{"compound": "MoSSe", "space_group": "#186", "system": "+0.8% (0001) biaxial strain", "method": "LDA (VWN)", "theoretical band gap [eV]": 0.60, "measured": "MoSSe (P3m1): optical gap 1.68 eV (film, 1 layer, photoluminescence)"}
{"compound": "cubic perovskite PbSnO3", "space_group": "Pm-3m", "method": "HSE", "theoretical band gap [eV]": 3.09, "measured": "PbSnO3 (Fd-3m): band gap 2.8 eV (powder, UV-vis diffuse reflectance)"}